Calculated properties

trigonal ordered MgS₀.₅Se₀.₅ (#156) by BLYP -> volume per atom 26.2 A^3/atom
orthorhombic Pd₅AuSn₂ (#38) by SevenNet-0 (machine-learned potential) -> volume per atom 17.0 A^3/atom
orthorhombic SnSrHf₂O₆ (#38) by LDA -> volume per atom 13.6 A^3/atom
B2 CdY (#221) by r2SCAN -> volume per atom 26.1 A^3/atom [measured: volume = 25.72 Å³/atom (diffraction)]